First-principles data

Compound & Space group & Method & Formation energy [eV/atom] & experiment \\
\hline
Nb$_{2}$GaC MAX phase & P6$_{3}$/mmc & DFT (PBEsol) & -0.61 & - \\
CdAs$_{2}$ & P4$_{3}$2$_{1}$2 & r²SCAN+rVV10 & -0.04 & CdAs2 (I4122): formation enthalpy = -0.08084 eV/atom (emf of a molten-salt cell) \\